DFT results

With PBEsol, we obtain for tetragonal HfScIr2 (P4_2/mmc) a volume of 17 Å³ per atom.
Calculations on triclinic SnPbCd2Br4I4 (P-1) (+2.25% (100) biaxial strain) with B3LYP yield a calculated smallest direct gap of 3.547 eV.
Calculations on monoclinic Si2H12B2N2 (P2_1/c) with LDA yield a calculated smallest direct gap of 3.987 eV.
With r2SCAN, we obtain for monoclinic Li2CdSiS2Se2 (Cc) a density of 3.532 g/cm³, a mean distance to the nearest neighbour of 2.297 Å, a lattice constant a of 11.23 Å, a lattice constant b of 7.939 Å, a lattice constant c of 7.940 Å and a β of the conventional cell of 90.72 °.
Calculations on monoclinic HfGeN2O (Cc) with mBJ yield a hole mass (harmonic mean over directions) of 3.464 m_e.
Calculations on Ge4SnS3Te2 (R3m) with rev-vdW-DF2 yield a volume of 24 Å³ per atom.
With r2SCAN, we obtain for orthorhombic PbCd2STe2 (Imm2) a lattice constant a of 4.489 Å, a lattice constant b of 4.778 Å, a lattice constant c of 19.75 Å, a density of 5.638 g/cm³ and a mean distance to the nearest neighbour of 2.759 Å.
Calculations on tetragonal CS2 (P4_2/mnm) with rev-vdW-DF2 yield a shear modulus (Hill average) of 1.80 GPa, a Young's modulus (Hill average) of 4.89 GPa, an elastic constant C11 of 6.02 GPa, an elastic constant C12 of 5.40 GPa and an elastic constant C13 of 5.00 GPa.
Calculations on tetragonal RbLiSe (P4/nmm) with PBEsol yield a lattice constant a of 4.562 Å, a lattice constant c of 7.436 Å, a density of 3.678 g/cm³, a mean distance to the nearest neighbour of 2.899 Å, a shortest distance from Rb to its first shell of neighbours of 3.398 Å and a longest distance from Rb to its first shell of neighbours of 4.019 Å.
With r2SCAN, we obtain for tetragonal NiAu3In (I4mm) a density of states within about 0.2 eV of the Fermi level of 0.504 states/eV per atom.
Calculations on trigonal TiMnTe4 (P-3m1) with BEEF-vdW yield a volume of 28 Å³ per atom.
With MACE-MPA-0 (machine-learned potential), we obtain for Sr3NiAs2O9 (P-3m1) a lowest optical phonon at the zone centre (negative if imaginary) of -178.3 cm⁻¹.
With r2SCAN, we obtain for orthorhombic Pd5Mn (Cmmm) a volume of 15 Å³ per atom.
With vdW-DF-cx, we obtain for tetragonal Hf2ZrCo3 (P4/mmm) (remark: doubtful: it includes the strain energy of another functional's geometry) a formation energy of -0.4 eV per atom.
With PET-OMAD-S (machine-learned potential), we obtain for monoclinic Zn4SiGe3O12 (Cm) (+1% (010) biaxial strain) a volume of 13 Å³ per atom.
In experiments on unstrained SnO2 (P42/mnm), the volume is 11.91 Å³/atom (diffraction). With MACE-MPA-0 (machine-learned potential), we obtain for rutile SnO2 (P42/mnm) (+1.5% biaxial strain in the (100) plane) a volume of 13 Å³ per atom.
Calculations on Ti2Ta2Nb2C3 (C2/m) (+1.5% biaxial strain in the (001) plane) with WC yield a calculated band gap of 0.0 eV.
Calculations on trigonal Ba3Nb2TiO9 (P-3m1) with GAM yield a density of states within about 0.4 eV of the Fermi level of 0.275 states/eV per atom.
Calculations on NiIr2Cu21 (P2/m) with PBEsol yield a formation energy of 0.0 eV per atom.
Calculations on Mg3ZnN2O (P4/mmm) with r2SCAN yield a formation energy of -1.3 eV per atom.
Calculations on orthorhombic Ge2SSe (Pmn2_1) with LDA (remark: doubtful: it relaxed to a cell whose proportions differ from the given one's by over 8%) yield a hole mass (harmonic mean over directions) of 0.233 m_e.
Calculations on orthorhombic NiGe2 (Cmce) (-2% (010) biaxial strain) with PBEsol yield a volume of 14 Å³ per atom.
With LAK, we obtain for hexagonal WAu5 (P-62m) a density of states within about 0.2 eV of the Fermi level of 0.549 states/eV per atom.
Calculations on monoclinic Bi2WO6 (C2/m) (uniaxial [010] strain of -3%) with r2SCAN yield a hole mass (harmonic mean over directions) of 2.142 m_e and a uniaxial stress, positive in tension of -9.044 GPa.
Calculations on Nb2VPt (P42/mmc) (spins alternating (100) planes) with PBEsol yield a volume of 16 Å³ per atom.
Calculations on Pb2RuBiO6 (Fm-3m) with r2SCAN+rVV10 (remark: doubtful: it includes the strain energy of another functional's geometry) yield a formation energy of -1.2 eV per atom.
Calculations on L12 MnPt3 (Pm-3m) with SevenNet-l3i5 (machine-learned potential) yield a bulk modulus of 218 GPa.
Calculations on monoclinic MgZn2Cl6 (C2/m) (-2.25% (001) biaxial strain) with rVV10 yield an energy relative to the unstrained cell of 3.761 meV/atom and a mean in-plane stress, positive in tension of -1.214 GPa.
With r2SCAN+D3(BJ), we obtain for trigonal AgIrS2 (P-3m1) (remark: doubtful) a mean electronic relative permittivity of 14.81 and a long-wavelength refractive index (mean over directions) of 3.848.
With PBEsol, we obtain for Li5NBr2 (Immm) (+3% biaxial strain in the (001) plane, other dimensions held) an energy relative to the unstrained cell of 6.388 meV/atom and a mean in-plane stress, positive in tension of 2.099 GPa.
With r2SCAN, we obtain for hexagonal Sc4C2SbAs (P-6m2) (+0.5% (11-20) biaxial strain) a strain normal to the (11-20) plane of -0.537 %.
With BEEF-vdW, we obtain for monoclinic TaRh (P2_1/m) a formation energy of -0.4 eV per atom.